Computed values

Compound; Symmetry; Case; Method; Remark; Result; experiment
Zn4Cd4Se7Te; P3m1; -; HSE06 hybrid DFT; -; V/N 26.7 Å3/atom; -
PbBa3O5; P-43m; -; evGW0@r2SCAN; -; calculated bandgap energy 1.91 eV; -
Ca4Mg2As2BiSb; Cm; -; mBEEF; -; calculated bandgap energy 1.27 eV; -
V4W; I4/m; -; DFT (PBEsol); -; V/N 13.5 Å3/atom; -
WLiKO4; I-4; -; HSE03; -; calculated bandgap energy 6.16 eV; -
HP-clinoenstatite MgSiO3; -; -; r2SCAN meta-GGA; -; "lattice parameter along the a axis 9.375 Å; b lattice parameter 8.799 Å; lattice parameter c 4.987 Å; mass per unit volume 3.318 g/cm^3; mean nearest-neighbour distance 1.699 Å; conventional unit-cell parameter β 102.3 degrees"; MgSiO3 (enstatite (orthorhombic), Pbca): density = 3.18 g/cm³ (synthetic)
TiAl2N3; Cmmm; cell parameters taken from Sc2TiN3; HSE06 hybrid DFT; -; calculated bandgap energy 0.00 eV; -
MnCsBr3; P63/mmc; -1% equibiaxial strain in (0001); PET-OMat-S (machine-learned potential); not the ground state; V/N 34.4 Å3/atom; unstrained MnCsBr3 (P63/mmc): volume = 32.76 Å³/atom (diffraction)
AlInTe2; Cm; uniaxial strain ∥ [100]: +1.5%; SevenNet-l3i5 (machine-learned potential); -; V/N 33.4 Å3/atom; -
SnGeS4; P-42c; -; WC; -; calculated lowest direct bandgap 1.155 eV; -
Cs2GeBr4; I4/mmm; -; r2SCAN meta-GGA; -; V/N 39.5 Å3/atom; -
Al2Cu3Ni2Nb; P3m1; -; SevenNet-0 (machine-learned potential); -; V/N 13.5 Å3/atom; -
Cu4Fe3; R3; -; EAM (force field); -; V/N 11.9 Å3/atom; -
NaTaF6; P42/mcm; +4.5% shear strain between [001] and [110]; r2SCAN meta-GGA; -; "orientationally averaged effective hole mass (harmonic average) 4.569 m₀; strain energy per atom 0.228 meV/atom; tangential stress 0.152 GPa"; -
body-centered cubic Ag3PO4; -; -; SCAN; -; V/N 13.5 Å3/atom; volume = 13.68 Å³/atom (diffraction)
Al4In2LuY; P4/mmm; -; DFT (PBEsol); -; ΔE_f -0.40 eV/atom; -
NiAg2CuO4; P2/m; -; r2SCAN meta-GGA; -; V/N 11.5 Å3/atom; -
Ru4YSi6; I-42m; uniaxial strain ∥ [110]: -4.5%; r2SCAN meta-GGA; -; "DOS near E_F (about ±0.4 eV) 0.341 states/eV per atom; strain energy per atom 22.82 meV/atom; applied uniaxial stress (σ > 0 for tension) -10.10 GPa"; -
ReSnSe4; P2/m; -; r2SCAN+rVV10; -; ΔE_f -0.26 eV/atom; -
HgZnAs2P2; C2; C2 site ordering, fraction of unlike pairs = 83%; SCAN+rVV10; doubtful: it includes the strain energy of another functional's geometry; ΔE_f 0.00 eV/atom; -
Ga6Sr4O12S; I-43m; -; HSE06 hybrid DFT; -; calculated lowest direct bandgap 3.838 eV; -
Bi2Ag6SC4O16; Fd-3; -; MACE-MPA-0 (machine-learned potential); -; V/N 14.5 Å3/atom; -
cubic CdKF3; -; cell parameters taken from RbCdF3; G0W0+BSE; -; "binding energy of the lowest Q = 0 exciton 1.498 eV; photon energy of the first optically allowed exciton resonance 6.476 eV; optical absorption threshold at 10 per micron 6.251 eV; reflectance at 589 nm 3.829 %; RI at 589 nm 1.487"; unstrained CdKF3 (Pnma): refractive index = 1.46 (at 589 nm)
ScPd5Ge2; Immm; -; DFT (PBEsol); doubtful; lattice parameter c 9.967 Å; -
Sn4Mo; I-42m; -; PET-OMat-S (machine-learned potential); -; compression modulus 77 GPa; -
Bi2LaLi2Na; P-3m1; -; HSE06 hybrid DFT; -; "calculated lowest direct bandgap 1.270 eV; orientationally averaged effective hole mass (harmonic average) 0.199 m₀"; -
Ba2La2O5; P21/c; -; HLE17; doubtful; orientationally averaged effective hole mass (harmonic average) 4.222 m₀; -
Pd2Ge3; P63/mmc; -; PBEsol+DMFT; -; "largest long-lived d-shell local moment in the paramagnetic state 0.000 μ_B; highest instantaneous on-site magnetic moment of the d electrons 0.781 μ_B; quasiparticle mass renormalisation 1.012"; -
Ni5Na2Ge4O14; P-1; -; PBE+U; -; V/N 12.7 Å3/atom; -
LaAgIn5; P4/mmm; -; HSE06 hybrid DFT; -; ΔE_f -0.35 eV/atom; -
GaSb; P42/mnm; -; r2SCANh; -; calculated bandgap energy 0.81 eV; GaSb (zinc blende, F-43m): band gap = 0.72 eV (300 K, optical absorption)
vacancy-ordered double perovskite SnCs2Cl6; Fm-3m; -; BLYP; -; calculated bandgap energy 2.42 eV; optical gap = 4.39 eV (powder, UV-vis absorption edge)